Calculated properties

crystal, space group, system, theory, remark, result, observed
SrScIn, P4/nmm, -, r2SCAN, -, N(E) within ~0.2 eV of EF 0.383 states/eV per atom, -
3R-ScCuO₂, -, "Lu_Sc, 1/7 substitution", DSH, -, computed widest gap in the density of states around EF 4.559 eV; computed HOMO-LUMO gap 4.559 eV, "undoped ScCuO2 (3-layer polytype, R-3m): optical gap = 3.88 eV (powder, UV-vis absorption spectra)"
Ti₆MoCo₅, C2/m, "Ir_Co (site 2 of 3), 1/15 substitution", r2SCAN+rVV10, "doubtful: the cells may be in different spin or electronic states, so their differences needn't come from the stated change", N(E) within ~0.4 eV of EF 0.567 states/eV per atom; net μ_spin per cell 8.861 Bohr magnetons, -
LiSrP, P6̄m2, -, PBEsol, -, volume 22 Å^3/atom, -
Mg2ZnO3, P2/m, -, HSE06, -, computed Eg 4.5 eV, -
CrPd2Au6, C2/m, "(001) surface, 6.1 Å film", PBEsol, not the ground state, γ_surf 1.4 J/m², -
Mg₃Pt₂Au, P4/mmm, "neutral Vac_Au, 54-atom cell, chemical potentials of the pure elements", rMS-RPBEl, doubtful: it includes the strain energy of another functional's geometry, E_form 1.1 eV, -
ZrMo₂N₃, P6₃/mcm, "Ru_Mo, 1/12 substitution", HSE06, -, N(E) within ~0.4 eV of EF 0.352 states/eV per atom, -
Na3BS3, C2/c, "neutral F interstitial, 28-atom cell", r2SCAN+rVV10, doubtful, net μ_spin per cell 0.458 Bohr magnetons; largest atomic spin magnetic moment 0.164 Bohr magnetons, -
Zr₂N₂Te (112̄0), P6₃/mmc, 5.5 Å thick, PBEsol, -, γ_surf 1.2 J/m², -
MoCo₃Ni₄, I4/mmm, -, r2SCAN, -, volume 11 Å^3/atom, -
Y4CSn2, I4/mmm, "(100) surface, 7.1 Å film", HSE06, -, computed Eg 0.0 eV, -